DFT results

NaCdSbS$_{3}$ (No. 15), (110) surface, 8.5-Å-thick slab / LDA (remark: doubtful: it includes the strain energy of another functional's geometry) / surface energy γ: 0.43 J m-2
YScInN$_{3}$ (No. 129), (001) surface, 13.9-Å-thick slab / HISS / calculated minimum direct band gap: 2.192 eV
Ga$_{3}$AlP$_{2}$Sb$_{2}$ (No. 5), Ge dopant on a P site, 1 in every 8 substituted / rev-vdW-DF2 / calculated widest band gap in the vicinity of the Fermi level: 0.631 eV / calculated gap between the highest occupied and lowest unoccupied levels: 0.000 eV
Cr$_{2}$AlC MAX phase, Ta dopant on a Cr site, 1 in every 16 substituted / TM (remark: doubtful: it includes the strain energy of another functional's geometry) / substitutional energy: -0.23 eV
Sn2Si5C (Pm), As substituting for C, 1 in 4 / TM / near-Fermi-level density of states (DOS, window half-width ≈ 0.4 eV): 0.204 states/eV per atom
Pb$_{2}$CdSnTe$_{4}$ (No. 160), (11$\bar{2}$0) surface, 4.5-Å-thick slab / HISS / calculated minimum direct band gap: 1.869 eV
HfW$_{2}$TiSi$_{4}$ (No. 6), Ga dopant on a Si site (site 1 of 4), 1 in every 16 substituted / HSE06 / substitutional energy: 0.95 eV
Ba2LaO3, (001) film, about 12 Å thick (on the ordered crystal's own axes), with Ca for the outermost Ba / MS-B86bl / near-Fermi-level density of states (DOS, window half-width ≈ 0.2 eV): 0.355 states/eV per atom
Sc$_{10}$Sb$_{3}$Te$_{3}$ (No. 189), Bi dopant on a Sc site (next to 3 Sb, 2 Sc and 3 Te), 1 in every 20 substituted / r2SCAN+SOC / near-Fermi-level density of states (DOS, window half-width ≈ 0.4 eV): 0.759 states/eV per atom
YZr$_{5}$Zn$_{6}$ (No. 71), neutral Zn vacancy (next to 1 Y, 6 Zn and 7 Zr), supercell of 24 atoms / r2SCAN+SOC / near-Fermi-level density of states (DOS, window half-width ≈ 0.4 eV): 0.750 states/eV per atom
VSn$_{3}$SSe$_{7}$ (No. 8), two-dimensional crystal, number of layers: 1 / r2SCAN+D3(BJ) / near-Fermi-level density of states (DOS, window half-width ≈ 0.2 eV): 0.177 states/eV per atom / spin polarization near E$_{F}$: 43.56 % / maximum site-projected spin moment: 1.256 Bohr magnetons
SbAsTe$_{3}$ (No. 62), Cl dopant on a Te site (next to 1 As and 2 Sb), 1 in every 24 substituted / HSE06+D3(BJ) / calculated widest band gap in the vicinity of the Fermi level: 0.360 eV / calculated gap between the highest occupied and lowest unoccupied levels: 0.000 eV
CrMnPd$_{6}$ (No. 123), Sb dopant on a Cr site, 1 in every 4 substituted / AM05 / near-Fermi-level density of states (DOS, window half-width ≈ 0.4 eV): 1.106 states/eV per atom / spin polarization near E$_{F}$: 31.77 % / total magnetic moment per cell: 26.12 Bohr magnetons / maximum site-projected spin moment: 3.884 Bohr magnetons
14H polytype of PbI$_{2}$ / rVV10 / atomic volume: 42.7 Å^3/atom [measured: PbI2 (R-3m): volume 41.84 Å³/atom (diffraction)]
Bi$_{2}$S$_{2}$Te (No. 69) / rMS-RPBEl / calculated band gap E$_{g}$: 0.00 eV
MoRu$_{4}$Ni$_{3}$ (No. 25), Fe dopant on a Ru site (next to 4 Mo, 4 Ni and 4 Ru), 1 in every 16 substituted / PBEsol / unit-cell edge length a: 2.667 angstrom / lattice constant b: 8.329 angstrom / unit-cell edge length c: 4.488 angstrom / average nearest-neighbor distance at the 12-coordinate dopant site: 2.586 angstrom / relative variation of the volume per atom: -0.778 %
Ta$_{4}$VMoC$_{4}$ (No. 2), Sc dopant on a Ta site (site 2 of 2), 1 in every 12 substituted / N12 / near-Fermi-level density of states (DOS, window half-width ≈ 0.4 eV): 0.536 states/eV per atom
Hf$_{2}$Co$_{4}$Ga$_{3}$ (No. 12), (110) surface, 11.1-Å-thick slab / WC (remark: doubtful: it includes the strain energy of another functional's geometry) / surface energy γ: 2.37 J m-2
HfTa$_{2}$Nb$_{3}$N$_{6}$ (No. 187), neutral interstitial C, vs. pure elements, 48 atoms/cell / PET-MAD-S 1.6 (machine-learned potential) / ΔE$_{f}$: 5.33 eV
Ti4N5 (I4/m), (100) surface, 13.2 Å film / HSE06 (remark: doubtful: it includes the strain energy of another functional's geometry) / surface energy γ: 1.44 J m-2
CaY$_{2}$Ru (No. 123), (110) surface, 7.2-Å-thick slab / HISS / electron work function: 3.20 eV
ordered Ba$_{0.5}$Ca$_{0.5}$Au (No. 225), neutral Au-on-Ca antisite defect, vs. pure elements, 32 atoms/cell / r²SCAN / ΔE$_{f}$: 0.49 eV
Zr2Ta2WC5 (Cm), Hf substituting for Zr (site 2 of 2), 1 in 6 / HSEsol / near-Fermi-level density of states (DOS, window half-width ≈ 0.4 eV): 0.227 states/eV per atom
Mg2Ag2In (P4/mbm), (100) surface, 11.3 Å film / HISS (remark: doubtful: it includes the strain energy of another functional's geometry) / surface energy γ: 0.85 J m-2
LaAt3, Se substituting for At (2-fold site) in a sheet, 1 in 24 / SOGGA (remark: doubtful: it includes the strain energy of another functional's geometry) / substitutional energy: 1.18 eV
UMnO$_{4}$ (No. 74) / PBE0 / calculated gap between the highest occupied and lowest unoccupied levels: 1.777 eV / maximum site-projected spin moment: 4.451 Bohr magnetons
Sr$_{3}$Au$_{4}$Al$_{2}$ (No. 12) / M06-SX / near-Fermi-level density of states (DOS, window half-width ≈ 0.4 eV): 0.394 states/eV per atom
W$_{2}$Ir$_{3}$Co$_{3}$ (No. 38), Ag dopant on an Ir site (site 1 of 2), 1 in every 12 substituted / HISS / near-Fermi-level density of states (DOS, window half-width ≈ 0.4 eV): 0.291 states/eV per atom / spin polarization near E$_{F}$: 23.97 % / total magnetic moment per cell: 20.46 Bohr magnetons / maximum site-projected spin moment: 2.182 Bohr magnetons
Ga$_{5}$AlAs$_{2}$Sb$_{4}$ (No. 25), neutral interstitial H, vs. pure elements, 24 atoms/cell / PET-OMat-S (machine-learned potential) / ΔE$_{f}$: 1.04 eV
ScSbSeTe2 (C2/m), neutral Te vacancy (next to 3 Sb), 30-atom cell / r2SCAN-L / near-Fermi-level density of states (DOS, window half-width ≈ 0.4 eV): 0.222 states/eV per atom
Cs$_{2}$NaTiF$_{6}$ (No. 225) / r²SCAN / near-Fermi-level density of states (DOS, window half-width ≈ 0.4 eV): 0.420 states/eV per atom / spin polarization near E$_{F}$: 100 % / maximum site-projected spin moment: 0.905 Bohr magnetons
Ruddlesden–Popper Sr3Ti2O7 (I4/mmm), In substituting for Sr (12-fold site), 1 in 6 / r²SCAN (remark: doubtful: the moment doesn't fit the electron count, so bands are partly filled on this k-mesh) / total magnetic moment per cell: 0.874 Bohr magnetons / maximum site-projected spin moment: 0.394 Bohr magnetons